CoGeNb₄ (#124) was studied in r²SCAN, where its ΔHf equals -0.27 eV atom⁻¹.

Within PET-MAD, anharmonic (SCPH), static frequency at 300 K, on a structure that the potential relaxed and DFT didn't, antiperovskite Ca3SnO (Pm-3m) (temperature: 300) is found to have a static SCPH frequency of the lowest zone-center optical mode at 300 K using an MLIP of 123 cm^-1.

CaHf2S4 (P2/m) was studied in r²SCAN, where its imaginary part of the interband dielectric function averaged over 800–2500 nm equals 1.9, its ⟨σ_abs⟩/V over the 700–1350 nm band for a small sphere in H₂O equals 24.4 μm² per μm³ and its ⟨σ_abs⟩/V over the 400–700 nm band for a small sphere in H₂O equals 8.3 μm² per μm³.

CaLiN (#62) was studied in HSE06+D3, where its ΔHf equals -0.81 eV atom⁻¹. Experiment gives CaLiN (Pnma) a formation enthalpy of -217 kJ/mol (powder, high-temperature oxide melt drop solution calorimetry).

Within r²SCAN, GeLi₂PbS₄ (#91) is found to have a net magnetic moment μ of 0.00 μB/atom.

Ga₂Lu (#74) was studied in GGA-PBEsol, where its ξ_clean equals 2256 nm, its electron–phonon coupling constant times mean square phonon energy equals 98 meV², its London magnetic penetration depth of the defect-free crystal equals 53 nm and its logarithmic average phonon frequency ω_log equals 13.5 meV.

MoN₄Rb₆ (#186) was studied in r2SCAN+rVV10, where its mass density equals 4.36 g/cm3, its energy relative to competing phases equals 93 meV/atom and its cohesive energy per atom equals 3.01 eV atom⁻¹.

S₃SbTl₃ (#160) was studied in r²SCAN, where its electron effective mass equals 0.84 m_e. When it is measured, the electron mass is 0.12 m_e (10 K, from exciton line shapes in wavelength-modulated reflection).